Cd2TeS (Pna21) | HSE | calculated energy gap 1.83 eV
O₄PbZr (P2/c) | DD-r2SCANH with spin-orbit coupling | calculated energy gap 3.81 eV
O₄SbV (I4₁md) | HSE | calculated energy gap 1.69 eV
AuS₂Sc (R3̄m) | HSE | calculated energy gap 2.15 eV
AsGaInP (R3m) | HSE | calculated energy gap 1.12 eV
Bi2SiO5 (Cmc21) | r²SCAN | calculated energy gap 3.29 eV
Y16TaMo15O48 (P-1) | HSE | calculated energy gap 1.20 eV
Hf₃Te₂ (I4/mmm) | optB86b-vdW | calculated energy gap 0.00 eV
OSr₃Te₂ (C2/c) | DD-RSH-CAM with spin-orbit coupling | calculated energy gap 3.69 eV
AlI₆Sb (C2/m) | HSE | calculated energy gap 2.68 eV
OTeTh (P4/nmm) | r2SCANh | calculated energy gap 1.59 eV; vs lab value: optical gap = 1.45 eV (at an unstated temperature, by optical absorption, on a single crystal)
Ag₂₄CdF₄₈Mg₇ (P1̄) | HSE | calculated energy gap 1.60 eV
hexagonal GeSb₂Te₄ (R3̄m) | r2SCAN+D4 | calculated energy gap 0.38 eV
Cl₆Na₃Sm (R3) | r²SCAN (remark: 4f levels left out) | calculated energy gap 5.74 eV
Zr8SnGe7O32 (I-4) | HSE | calculated energy gap 5.79 eV
Ag₅Mg₆Pt (Cmmm) | r²SCAN | calculated energy gap 0.00 eV
CN₂Rb₂ (C2/m), start: r²SCAN | GW (G0W0@r2SCAN) | calculated energy gap 5.61 eV
AsCu₃Te₄ (I4̄2m) | r²SCAN | calculated energy gap 0.00 eV
HfNi₄Sb₄Zr₂ (I4̄2m) | r²SCAN | calculated energy gap 0.77 eV
AgCrP2Se6 (C2) | HSE | calculated energy gap 1.38 eV
Ag₄S₅Te (P1̄) | HSE | calculated energy gap 1.30 eV
DyH2I (R-3m) | HSE (remark: 4f levels left out) | calculated energy gap 2.26 eV
SrLa2O4 (Pnma) | HSE | calculated energy gap 4.70 eV
MgO₅Sn₂ (Cmcm) | DD-r2SCANH with spin-orbit coupling | calculated energy gap 5.10 eV